Calculated properties

According to PET-OMAD-S (machine-learned potential), RbN3 (P4/mmm) has a volume per atom of 19.2 Å3/atom.
According to HSE06@PBE, Sr₃SSe₂ (P6̄m2, No. 187) (on the lattice of Ca3SSe2) has a calculated smallest direct gap of 3.403 eV.
According to GFN1-xTB (tight binding), rock-salt germanium carbide has a calculated Eg of 0.00 eV.
According to WC, ScNiP (F-43m) has a directionally averaged hole effective mass (harmonic mean) of 0.325 m_e.
According to r2SCAN, HfZrS4 (P-4m2) has a calculated Eg of 1.18 eV.
According to HSEsol, rock-salt CrN (Fm-3m) (remark: not the ground state) has a highest spin moment of any atom of 2.887 μ_B. Experimentally, it has an ordered moment of 2.4 μB (for Cr, in the orthorhombic phase below the Néel point, by neutron diffraction).
At the PBE+D3(BJ) level, 2H-lead iodide (-1.2% biaxial strain in the (0001) plane) (remark: without LO-TO splitting) shows a highest phonon wavenumber at q = 0 (without LO–TO splitting) of 115 cm^-1. Experiment gives PbI2 (layered hexagonal, P-3m1) a highest zone-centre phonon of 94.1 cm⁻¹ (film, 300 K, Raman).
At the mBJ level, tin dioxide (P6₂22, No. 180) shows a calculated smallest direct gap of 4.043 eV. As measured, SnO2 (tetragonal, P42/mnm) has a band gap of 3.6 eV.